Calculated properties

SnBeS2 (Cm)
functional: MACE-MPA-0+D3(BJ) (machine-learned potential)
average volume per atom: 19.9 Å³/atom

anatase TiO$_{2}$, (001) biaxial strain, ε = -2%
functional: DFT (PBE)
average volume per atom: 11.6 Å³/atom
lab value: unstrained TiO2 (I41/amd): volume 11.35 Å³/atom (298 K, diffraction)

cubic Sr$_{2}$ZnWO$_{6}$ (Fm$\bar{3}$m), at 8 gigapascals
functional: DFT (PBE)
remark: without LO-TO splitting
top zone-centre optical mode: 884 cm⁻¹
lab value: Sr2ZnWO6 (P21/c) at ambient pressure: highest zone-centre phonon 855 cm⁻¹ (powder, Raman)

tetragonal BaAl$_{2}$ZrO$_{6}$ (P4/mmm)
functional: DFT (r2SCAN)
m$_{h}$* (harmonic average over directions): 1.873 m_e